At the HSE06+D3(BJ) level, C8H6I4 in P-1 (at 3 GPa) shows a V/N of 14.0 Å^3/atom.
At the HSE level, LiAlO2 (lithium aluminum oxide) in Cm, monoclinic shows a V/N of 11.5 Å^3/atom. Experimentally, LiAlO2 (P41212) has a volume of 10.52 Å³/atom (diffraction).
At the GGA-PBEsol level, MgCdZn2O4 in R3m (+1% biaxial strain in the (11-20) plane) shows a V/N of 13.0 Å^3/atom.
At the GGA-PBEsol level, hexagonal Laves phase Mn2Co3Ge in P63/mmc (-1.5% biaxial strain in the (11-20) plane) shows a V/N of 11.7 Å^3/atom.
According to r²SCAN, Fe7Pt9 in I4/mmm (remark: not the ground state) has a V/N of 14.2 Å^3/atom.
At the r²SCAN level, AgCuHgHfS4 in I-4, tetragonal shows a V/N of 22.7 Å^3/atom.
According to vdW-DF3-opt1, TiNb2Sn in P4_2/mmc, tetragonal has a V/N of 18.1 Å^3/atom.
According to PET-MAD-S 1.6 (machine-learned potential), Ge2Si7C3 in Cm, monoclinic has a V/N of 15.0 Å^3/atom.
At the LDA level, D022 titanium trialuminide shows a V/N of 15.2 Å^3/atom.
At the MACE-MPA-0 (machine-learned potential) level, La6Al2O in Fm-3m shows a V/N of 28.3 Å^3/atom.
According to HSE, B6P2AsSb3 in P3m1 has a V/N of 15.0 Å^3/atom.
At the r²SCAN level, LaAsO4 (lanthanum arsenate) in I4_1/amd, tetragonal (-2% biaxial strain in the (001) plane) shows a V/N of 14.6 Å^3/atom.
According to r²SCAN, Bi3AlO in Pm-3m has a V/N of 24.0 Å^3/atom.
According to AM05, ZrCo2Sb2 in P-3m1, trigonal has a V/N of 17.7 Å^3/atom.
According to r²SCAN, NbO2 (niobium dioxide) in I4_1/amd, tetragonal has a V/N of 11.8 Å^3/atom. Experimentally, NbO2 (I41/a) has a volume of 11.69 Å³/atom (diffraction).
At the r2SCAN+SOC level, Zr2GeC MAX phase shows a V/N of 16.6 Å^3/atom.